DFT results

Calculations on Mg4ZnO5 (space group C2/m) with r2SCAN yield a calculated band gap Eg of 4.35 eV.
Calculations on Y3ThAs4 (space group Cmmm) with r2SCAN yield a volume of 25.3 Å³/atom.
With r2SCAN, we obtain for Sc3Ti2N4 (space group P-3m1) a 633 nm reflectivity contrast between light polarizations of 1 points.
Calculations on Bi2Sn2Te5 (space group P-3m1) with HSE06+D3 yield a mean phonon thermal conductivity κph at 300 K for isotopically pure material (Boltzmann transport, HSE06) of 1.99 W m⁻¹ K⁻¹ and a HSE06 gain in phonon thermal conductivity at 300 K on removing isotope scattering of 0.7 %.
With r2SCAN+rVV10, we obtain for Nb5Se8 (space group C2/m) a shear modulus of 39 GPa and a Young's modulus (Y) of 96 GPa.
With r2SCAN, we obtain for the (110) surface plane of TiMoAs2 (space group Pmc2_1) a surface energy of 1.38 J/m^2.
With r2SCAN, we obtain for the (101) surface plane of β-Li2SnO3 a surface energy of 0.95 J/m^2.
Calculations on SbS (space group P-3m1) with rev-vdW-DF2 yield a net spin moment of 0.00 μ_B/atom.
Calculations on K2MgO2 (space group Ibam) with r2SCAN yield a bulk modulus K of 50 GPa.
Calculations on Ca4PdAu (space group C2/c) with r2SCAN, from the Fermi surface yield a mean plasma energy ħω_p of 2.94 eV.
With derived from AMSET without the carriers' screening of phonons (r2SCAN's bands fitted to HSE06's, with spin-orbit coupling), and from the phonons' Boltzmann equation (r2SCAN), we obtain for BaYCuS3 (space group Cmcm) a maximum n-type thermoelectric figure of merit at 600 K (κL scaled from 300 K) of 0.153.
Calculations on the (331) surface plane of ZrPtSn (space group F-43m) with r2SCAN+rVV10 (remark: may be polar) yield a surface energy of 2.18 J/m^2.
With r2SCAN+rVV10, we obtain for the (001) surface plane of Cu3GaTe4 (space group I-42m) a work function of 5.36 eV.
Calculations on MgCoTi(AsO4)3 (space group R3c) with r2SCAN+U yield a shear modulus of 48 GPa and a Young's modulus (Y) of 127 GPa.
With r2SCAN, we obtain for Ca4SiO6 (space group R-3c) a density of 3.62 g/cm3, an energy relative to competing phases of 166 meV per atom and an energy of cohesion of 5.84 eV/atom.
With r2SCAN+rVV10, we obtain for the (116) surface plane of MnSn4 (space group I4/mmm) a work function of 4.24 eV.
Calculations on Rb2IrN2 (space group P-3m1) with r2SCAN yield an enthalpy of formation of -0.10 eV/atom.
Calculations on Sc2GeTe4 (space group P2/m) with G0W0 from r2SCAN, before the exciton yield a calculated G0W0 band gap without excitonic effects of 1.27 eV.
With Meep, on r2SCAN, we obtain for NaHgIn (space group Pnma) a wire-grid polarisation extinction ratio for 365 nm light of 23.8 dB and a 365 nm transmittance as a wire-grid polarizer of 70 %.
With HSE06, we obtain for orthorhombic DyInO3 an enthalpy of formation of -2.62 eV/atom.
With r2SCAN, we obtain for the (013) surface of Lu2WO6 (space group P2/c) (remark: may be polar) a surface energy of 1.25 J/m^2.
Calculations on the (10-10) surface plane of TbGa3 (space group P6_3/mmc) with r2SCAN yield a surface energy of 1.03 J/m^2.
With HSE06, we obtain for Zn3MoN4 (space group Pmn2_1) a volume of 12.2 Å³/atom. When Zn3MoN4 (Pmn21) is measured, the volume is 12.33 Å³/atom (295 K, diffraction).
With r2SCAN, we obtain for Ag2BeSiTe4 (space group I-42m) (gap: HSE06, wavelength: 589, thickness: 500) a calculated Kane energy at the minimum direct band gap of 2.09 eV.
With Boltzmann equation in r2SCAN+rVV10, we obtain for CdAlSbTe (space group R3m) a r2SCAN BTE coherent share of κ_lat at 300 K of 0.47 %, a κL anisotropy (max/min) at 300 K from the r²SCAN phonon BTE of 1.40, a smallest principal value of the lattice thermal conductivity tensor at 300 K from the Boltzmann transport equation with r²SCAN of 6.47 W m⁻¹ K⁻¹, an average frequency-normalised phonon linewidth at 300 K (Boltzmann transport, r2SCAN) of 1.01 % and an isotropically averaged lattice contribution to the thermal conductivity at 300 K (vdW-corrected r2SCAN) of 8.18 W m⁻¹ K⁻¹.
Calculations on orthorhombic LiGaSe2 with r2SCAN yield a lattice thermal conductivity κa at 300 K from r2SCAN BTE calculations of 7.46 W m⁻¹ K⁻¹, a lattice thermal conductivity along the b axis at 300 K (BTE, r2SCAN) of 7.09 W m⁻¹ K⁻¹, a r2SCAN BTE lattice thermal conductivity along c at 300 K of 8.50 W m⁻¹ K⁻¹, a r2SCAN BTE mean free path Λ50 at 50% thermal conductivity accumulation at 300 K of 127.5 nm, an isotropic average of the lattice thermal conductivity tensor at 300 K without isotopic disorder (phonon Boltzmann equation, r2SCAN meta-GGA) of 7.94 W m⁻¹ K⁻¹ and a four-phonon scattering fraction for heat-carrying modes at 300 K from the Boltzmann transport equation with r2SCAN of 13.0 %.
With r2SCAN+rVV10, harmonic, we obtain for CuGa3As2Te2 (space group P-4m2) a lowest wavenumber of the cell-doubling phonons calculated with r2SCAN (negative if imaginary) of 35 cm⁻¹, a max. phonon frequency at q = 0 (r2SCAN, without NAC) of 261 cm⁻¹, a frequency of the lowest-lying optic mode at the Brillouin-zone centre (r²SCAN, imaginary taken as negative) of 50 cm⁻¹, an average phonon frequency ⟨ω⟩ calculated with r2SCAN of 158 cm⁻¹, a ZPVE (r²SCAN) of 29.4 meV per atom and a band-edge frequency ratio f_upper/f_lower of the first phononic bandgap calculated with r2SCAN (1 if no gap exists) of 1.
With harmonic phonons (r2SCAN, with PBEsol+U's Born charges), we obtain for LaMnSbO6 (space group P312) a frequency of the lowest-lying optic mode at the Brillouin-zone centre (r²SCAN, imaginary taken as negative) of 120 cm⁻¹, a max. phonon frequency at q = 0 (r2SCAN, without NAC) of 692 cm⁻¹, a lowest wavenumber of the cell-doubling phonons calculated with r2SCAN (negative if imaginary) of 36 cm⁻¹, a max. imag. phonon freq. (r2SCAN, listed as negative, 0 if none) of 0 cm⁻¹, a max. phonon freq. (r2SCAN) of 712 cm⁻¹ and an average phonon frequency ⟨ω⟩ calculated with r2SCAN of 378 cm⁻¹.
Calculations on Hf3TiIn2C2 (space group P3m1) with r2SCAN yield an intrinsic resistivity at 300 K of 12.7 μΩ·cm.
Calculations on the (103) surface plane of Hf2Sn (space group Pnma) with r2SCAN+rVV10 yield a surface energy of 1.93 J/m^2.
With Boltzmann equation in r2SCAN+U, with Ni's mass set to 209, we obtain for Bi2NiO6 (space group P42/mnm) (temperature: 300, mass of: Ni, mass: 209.0) (remark: without scattering by spins) a κl,avg (300 K, BTE, r2SCAN+U, mass of one element modified) of 11.76 W m⁻¹ K⁻¹, a largest eigenvalue of the κl tensor at 300 K (Peierls–Boltzmann equation, r2SCAN+U, mass of one species rescaled) of 12.21 W m⁻¹ K⁻¹, a smallest principal value of the lattice thermal conductivity tensor at 300 K from the Boltzmann transport equation with r²SCAN+U and a modified mass for one element of 11.54 W m⁻¹ K⁻¹, a κL,max/κL,min at 300 K with the mass of one element modified (r²SCAN+U, BTE) of 1.06, a mean lattice thermal conductivity κl at 300 K with all elements monoisotopic and one assigned a different mass (Boltzmann transport, r2SCAN with a Hubbard U) of 12.05 W m⁻¹ K⁻¹ and an a-axis phonon thermal conductivity κph at T = 300 K (Boltzmann transport, r2SCAN with Hubbard U, one element's mass artificially changed) of 11.54 W m⁻¹ K⁻¹.
Calculations on Ce3Pt3Bi4 (space group I-43d) (NSP calculation) with r2SCAN yield a volume of 25.1 Å³/atom.